Computed values

Task: estimate the HSE12 result for Cu2CaGeS2Se2 (space group C2).
Answer: theoretical band gap 2.58 eV

Task: estimate the LAK result for face-centered cubic Ag (biaxial ε<sub>∥</sub> = +1.5%, (111) plane) (remark: doubtful: the k-mesh, or the interpolation on it, may be too coarse).
Answer: energy relative to the unstrained cell 4.579 meV/atom and mean in-plane stress, positive in tension 1.783 GPa

Q: What does MACE-MPA-0+D3(BJ) (machine-learned potential) give for MoH<sub>3</sub>F<sub>3</sub> (space group R3m) (remark: doubtful: it relaxed to a cell whose proportions differ from the given one's by over 8%)?
A: The volume is 9.4 Å³ per atom.

Task: estimate the r²SCAN result for NaZnSb (space group P4/nmm) (biaxial ε<sub>∥</sub> = +1.5%, (001) plane).
Answer: strain normal to the (001) plane -1.036 %

Q: What does r2SCAN+rVV10 give for UCo<sub>2</sub>Ni<sub>2</sub>In (space group C222<sub>1</sub>)?
A: The formation energy is -0.07 eV per atom.

Q: What does PET-OMat-S (machine-learned potential) give for Ni<sub>6</sub>Cu<sub>2</sub>Zn (space group Fmmm)?
A: The bulk modulus is 175 GPa.

Q: What does r2SCAN+D3(BJ) give for C18H4Cl4P4S4 (space group P-1) (remark: doubtful: the cells may differ in a second way, such as a distortion that only some of them made, so their differences needn't come from the stated change)?
A: The hole mass (harmonic mean over directions) is 2.103 m_e.

Task: estimate the HSE06 result for MgTiF<sub>6</sub> (space group P-31c) (+1.5% [0001] uniaxial strain).
Answer: theoretical smallest direct gap 7.019 eV, energy relative to the unstrained cell 0.841 meV/atom and uniaxial stress, positive in tension 1.623 GPa

Task: estimate the GGA-PBEsol result for CaCo<sub>2</sub>Sn<sub>2</sub> (space group I4/mmm).
Answer: formation energy -0.21 eV per atom

Task: estimate the PBEsol+U result for tetragonal BaTiO<sub>3</sub>.
Answer: mean electronic relative permittivity 5.737, long-wavelength refractive index (mean over directions) 2.395 and birefringence (extraordinary less ordinary index) -0.124
Measurements on it find an electronic permittivity of 5.3 (tetragonal perovskite, single crystal, ellipsometry), a refractive index of 2.365 (at 546 nm) and a size of the birefringence of 0.055 (tetragonal, single crystal, 298 K, negative, n_c - n_a = -0.055).

Task: estimate the r2SCAN+SOC result for CdH<sub>12</sub>TeO<sub>9</sub> (space group R3) (at 3 gigapascals).
Answer: theoretical smallest direct gap 4.940 eV

Q: What does HSE06 give for Ta<sub>3</sub>HfO<sub>8</sub> (space group Pmmm)?
A: The theoretical band gap is 0.00 eV.

Task: estimate the LDA result for Mo<sub>2</sub>WAl<sub>3</sub>O<sub>12</sub> (space group C2/m) (remark: doubtful: it includes the strain energy of another functional's geometry).
Answer: formation energy -2.89 eV per atom

Task: estimate the MACE-MPA-0 (machine-learned potential) result for La2Lu2In2O (space group I4/mmm).
Answer: lowest optical phonon at the zone centre (negative if imaginary) 63.56 cm⁻¹

Task: estimate the GGA-PBEsol result for HfTa<sub>3</sub>Nb<sub>4</sub> (space group I4<sub>1</sub>/amd).
Answer: volume 17.9 Å³ per atom

Task: estimate the evGW0@r2SCAN result for TiSn2SSe5 (space group P3m1) (on the lattice of HfSn2SSe5).
Answer: theoretical smallest direct gap 1.612 eV

Q: What does GGA-PBEsol give for YTiZr<sub>6</sub> (space group P-6m2)?
A: The theoretical band gap is 0.00 eV.

Q: What does GGA-PBEsol give for Ti<sub>5</sub>Ag<sub>3</sub> (space group P4/mmm)?
A: The density of states within about 0.2 eV of the Fermi level is 0.814 states/eV per atom, the spin polarisation near the Fermi level is -1.07 %, the shear modulus (Hill average) is 45.17 GPa, the Young's modulus (Hill average) is 120.5 GPa, the elastic constant C11 is 186.7 GPa and the elastic constant C12 is 55.58 GPa.

Task: estimate the sX-LDA result for Ga2In2P3As (space group Cmm2) (P1 order).
Answer: theoretical band gap 1.00 eV

Task: estimate the SCAN0 result for GaInO<sub>3</sub> (space group P2/m).
Answer: theoretical band gap 3.29 eV
As measured, GaInO3 (β-Ga2O3 type, C2/m) has a band gap of 3.3 eV (approximate).

Q: What does GGA-PBEsol give for Nb2VN3 (space group R32) (+0.8% uniaxial strain along [1-100])?
A: The volume is 10.0 Å³ per atom.

Q: What does r²SCAN give for Pd<sub>8</sub>CuAuIn<sub>6</sub> (space group I4/mmm) (-1.5% [100] uniaxial strain)?
A: The lattice constant c is 25.60 Å, the density is 11.13 g/cm³, the mean distance to the nearest neighbour is 2.775 Å, the shortest distance from Au to its first shell of neighbours is 2.743 Å, the longest distance from Au to its first shell of neighbours is 3.240 Å and the mean transverse strain is 0.617 %.

Task: estimate the TM result for Ba<sub>2</sub>SiS<sub>4</sub> (space group Ama2) (same cell size and shape as Sr<sub>2</sub>SiS<sub>4</sub>) (remark: doubtful).
Answer: hole mass (harmonic mean over directions) 0.751 m_e

Task: estimate the r²SCAN result for GaAl<sub>4</sub>AsSb<sub>4</sub> (space group Imm2) (at 3 gigapascals).
Answer: lattice constant a 4.237 Å, lattice constant b 21.18 Å, lattice constant c 5.968 Å, density 4.585 g/cm³, mean distance to the nearest neighbour 2.551 Å and shortest distance from Al to its first shell of neighbours 2.435 Å